[GGA-PBE] Nb2NO in R-3m, rhombohedral: volume = 11 Å³ per atom
[GGA-PBEsol] hexagonal close-packed Pd: volume = 15 Å³ per atom [experiment: Pd (Fm-3m): volume = 14.71 Å³/atom (diffraction)]
[PET-OMat-S (machine-learned potential)] cristobalite-type BPO4 in I-4, tetragonal, -2% isotropic strain within the (001) plane: volume = 11 Å³ per atom [experiment: unstrained BPO4 (I-4): volume = 10.38 Å³/atom (diffraction)]
[GGA-PBEsol] Ge3Si in R3m: volume = 23 Å³ per atom